* SrAg4 (I4/mmm), -1.6% biaxial strain in the (100) plane: DFT (r2SCAN) c-axis length 11.91 Å, crystal density 7.445 g/cm³, mean nearest-neighbour distance 2.841 Å, minimum distance from Sr to its nearest neighbors 3.390 Å, longest Sr bond length in the first coordination shell 3.779 Å, (100) out-of-plane strain 2.826 %
* rhombohedral silver bismuth selenide: hybrid DFT (HSE06) average volume per atom 25 Å^3/atom; vs measured: volume = 24.77 Å³/atom (diffraction)